DFT results

## Na2(N3)Cl in R-3m, #166
r2SCAN+rVV10 results
frequency of the highest optical mode at q = 0 neglecting LO–TO splitting: 2200 cm-1
position of the strongest Raman peak between 120 and 400 cm⁻¹: 173 cm-1
Raman scattering efficiency of the strongest peak in the 120–400 cm⁻¹ range: 54.1 10⁻⁹ per cm and steradian
peak area of the strongest Raman mode in the 120–400 cm⁻¹ region normalized to the area of the entire spectrum: 8 %
total Raman dS/dΩ (non-LO modes, 120–400 cm⁻¹): 60.0 10⁻⁹ per cm and steradian

## LuSc3Mo4C8 in P-3m1, #164
r²SCAN results
frequency of the highest optical mode at q = 0 neglecting LO–TO splitting: 647 cm-1

## rubidium peroxide (Rb2O2) in Immm, #71
r²SCAN results
frequency of the highest optical mode at q = 0 neglecting LO–TO splitting: 828 cm-1
position of the strongest Raman peak between 120 and 400 cm⁻¹: 275 cm-1
Raman scattering efficiency of the strongest peak in the 120–400 cm⁻¹ range: 30.2 10⁻⁹ per cm and steradian
peak area of the strongest Raman mode in the 120–400 cm⁻¹ region normalized to the area of the entire spectrum: 19 %
total Raman dS/dΩ (non-LO modes, 120–400 cm⁻¹): 43.6 10⁻⁹ per cm and steradian
observed: highest zone-centre phonon = 782 cm⁻¹ (powder, Raman)

## BaPt2P in I41/amd, #141
r2SCAN+rVV10 results
frequency of the highest optical mode at q = 0 neglecting LO–TO splitting: 502 cm-1
min. optical phonon freq.: 19 cm-1
frequency of Ba vibrating in phase with its periodic images: 67 cm-1

## orthorhombic silicon diarsenide in Pbam, #55
r2SCAN+rVV10 results
frequency of the highest optical mode at q = 0 neglecting LO–TO splitting: 445 cm-1
wavenumber of the most intense infrared absorption band: 378 cm-1
ratio of strongest-line to total infrared intensity (I_max/I_tot): 41 %
IR intensity of the strongest mode: 124 km/mol per formula unit
volume-normalized sum of all IR mode intensities: 4.31 km/mol per Å³

## Tb4YN3 in R3m, #160
r²SCAN results
frequency of the highest optical mode at q = 0 neglecting LO–TO splitting: 499 cm-1
min. optical phonon freq.: 15 cm-1
frequency of Y vibrating in phase with its periodic images: 164 cm-1

## CsYCoS3 in Cmcm
PBEsol+U results
frequency of the highest optical mode at q = 0 neglecting LO–TO splitting: 330 cm-1
wavenumber of the most intense infrared absorption band: 209 cm-1
ratio of strongest-line to total infrared intensity (I_max/I_tot): 31 %
IR intensity of the strongest mode: 640 km/mol per formula unit
volume-normalized sum of all IR mode intensities: 13.07 km/mol per Å³

## LaAg8Zn4 in I4/mmm, #139
r²SCAN results
frequency of the highest optical mode at q = 0 neglecting LO–TO splitting: 218 cm-1
min. optical phonon freq.: 57 cm-1
frequency of La vibrating in phase with its periodic images: 94 cm-1

## copper germanate (CuGeO3) in P21/c, #14
r2SCAN+U results
frequency of the highest optical mode at q = 0 neglecting LO–TO splitting: 782 cm-1
ratio of strongest-line to total infrared intensity (I_max/I_tot): 20 %
IR intensity of the strongest mode: 645 km/mol per formula unit
volume-normalized sum of all IR mode intensities: 61.53 km/mol per Å³
wavenumber of the most intense infrared absorption band: 548 cm-1
observed: CuGeO3 (orthorhombic, Pmma): highest zone-centre phonon = 880 cm⁻¹ (powder, 300 K, FT-Raman spectroscopy)

## hafnium molybdate (HfMo2O8) in P-3m1, #164
r²SCAN results
frequency of the highest optical mode at q = 0 neglecting LO–TO splitting: 1024 cm-1
position of the strongest Raman peak between 700 and 1400 cm⁻¹: 786 cm-1
Raman scattering efficiency of the strongest peak in the 700–1400 cm⁻¹ range: 468.5 10⁻⁹ per cm and steradian
peak area of the strongest Raman mode in the 700–1400 cm⁻¹ region normalized to the area of the entire spectrum: 42 %
total Raman dS/dΩ (non-LO modes, 700–1400 cm⁻¹): 781.7 10⁻⁹ per cm and steradian

## boron monoxide (BO) in Pnnm, #58
r²SCAN results
frequency of the highest optical mode at q = 0 neglecting LO–TO splitting: 1378 cm-1
Raman efficiency of the most intense line above 50 cm⁻¹: 52.9 10⁻⁹ per cm and steradian
area fraction of the strongest peak in the Raman spectrum: 34 %
Raman efficiency summed over all non-longitudinal modes above 50 cm⁻¹: 155.9 10⁻⁹ per cm and steradian

## LaNpO4 in P4/mmm
r2SCAN+U results
frequency of the highest optical mode at q = 0 neglecting LO–TO splitting: 599 cm-1
ratio of strongest-line to total infrared intensity (I_max/I_tot): 70 %
IR intensity of the strongest mode: 4600 km/mol per formula unit
volume-normalized sum of all IR mode intensities: 79.37 km/mol per Å³
wavenumber of the most intense infrared absorption band: 258 cm-1

## LaAg4Cd7 in I-4, #82
r²SCAN results
frequency of the highest optical mode at q = 0 neglecting LO–TO splitting: 166 cm-1
min. optical phonon freq.: 25 cm-1
frequency of La vibrating in phase with its periodic images: 68 cm-1

## Y2GaPb5 in P4/mmm
r²SCAN results
frequency of the highest optical mode at q = 0 neglecting LO–TO splitting: 141 cm-1
min. optical phonon freq.: 44 cm-1
frequency of Y vibrating in phase with its periodic images: 100 cm-1

## ilmenite-type manganese metastannate in R-3, #148
r2SCAN+U results
frequency of the highest optical mode at q = 0 neglecting LO–TO splitting: 616 cm-1
ratio of strongest-line to total infrared intensity (I_max/I_tot): 31 %
IR intensity of the strongest mode: 1014 km/mol per formula unit
volume-normalized sum of all IR mode intensities: 54.68 km/mol per Å³
wavenumber of the most intense infrared absorption band: 442 cm-1

## Li2La2Pr4Ga in I4/mmm, #139
r²SCAN results
frequency of the highest optical mode at q = 0 neglecting LO–TO splitting: 289 cm-1
min. optical phonon freq.: 35 cm-1
frequency of La vibrating in phase with its periodic images: 65 cm-1

## ErCuO2 in P2/c, #13
r2SCAN+U results
frequency of the highest optical mode at q = 0 neglecting LO–TO splitting: 620 cm-1
ratio of strongest-line to total infrared intensity (I_max/I_tot): 27 %
IR intensity of the strongest mode: 640 km/mol per formula unit
volume-normalized sum of all IR mode intensities: 41.49 km/mol per Å³

## ScRu2Ge2 in Pbcm
r²SCAN results
frequency of the highest optical mode at q = 0 neglecting LO–TO splitting: 316 cm-1
min. optical phonon freq.: 82 cm-1
frequency of Sc vibrating in phase with its periodic images: 199 cm-1

## YTa2N4 in Cmcm
r²SCAN results
frequency of the highest optical mode at q = 0 neglecting LO–TO splitting: 742 cm-1
min. optical phonon freq.: 70 cm-1
frequency of Y vibrating in phase with its periodic images: 187 cm-1

## silica (SiO2) in C2/c, #15
r²SCAN results
frequency of the highest optical mode at q = 0 neglecting LO–TO splitting: 1237 cm-1
intensity of the strongest IR band in the 770–1250 cm⁻¹ region relative to the total IR intensity at all frequencies: 15 %
I_IR of the most intense line in the range 770–1250 cm⁻¹: 391 km/mol per formula unit
ΣI_IR/V (770–1250 cm⁻¹): 56.02 km/mol per Å³
ν of the strongest IR band within 770–1250 cm⁻¹: 1099 cm-1
observed: SiO2 (rutile (stishovite), P42/mnm): highest zone-centre phonon = 967 cm⁻¹ (Raman scattering)

## Mn2Ga3AlO8 in R-3m, #166
r2SCAN+U results
frequency of the highest optical mode at q = 0 neglecting LO–TO splitting: 722 cm-1
ratio of strongest-line to total infrared intensity (I_max/I_tot): 31 %
IR intensity of the strongest mode: 2801 km/mol per formula unit
volume-normalized sum of all IR mode intensities: 61.81 km/mol per Å³
wavenumber of the most intense infrared absorption band: 346 cm-1

## 3R-cuprous aluminate
r2SCAN+U results
frequency of the highest optical mode at q = 0 neglecting LO–TO splitting: 768 cm-1
ratio of strongest-line to total infrared intensity (I_max/I_tot): 63 %
IR intensity of the strongest mode: 1610 km/mol per formula unit
volume-normalized sum of all IR mode intensities: 64.29 km/mol per Å³
wavenumber of the most intense infrared absorption band: 505 cm-1
observed: highest zone-centre phonon = 767 cm⁻¹ (delafossite, powder, Raman spectroscopy)

## Ni3MnO4 in Pm-3m
r2SCAN+U results
frequency of the highest optical mode at q = 0 neglecting LO–TO splitting: 509 cm-1
ratio of strongest-line to total infrared intensity (I_max/I_tot): 91 %
IR intensity of the strongest mode: 4272 km/mol per formula unit
volume-normalized sum of all IR mode intensities: 61.32 km/mol per Å³
wavenumber of the most intense infrared absorption band: 333 cm-1

## Sc2TaB6 in P6/mmm
r²SCAN results
frequency of the highest optical mode at q = 0 neglecting LO–TO splitting: 829 cm-1
min. optical phonon freq.: 162 cm-1
RMS phonon frequency: 516 cm-1